DFT results

r2SCAN predicts that RbLiO in Pnma has a volume of 16.9 A^3/atom. Experiment gives it a volume of 17.11 Å³/atom (diffraction). r2SCAN predicts that Mg4ZrN4 in P-1 has a volume of 12.8 A^3/atom. r2SCAN+rVV10 gives K2LaCl5 in Pnma a volume of 27.4 A^3/atom. In the lab, it shows a volume of 28.29 Å³/atom (293 K, diffraction). r2SCAN+rVV10 gives Ba2GeSe2S2 in P21/m a volume of 29.0 A^3/atom.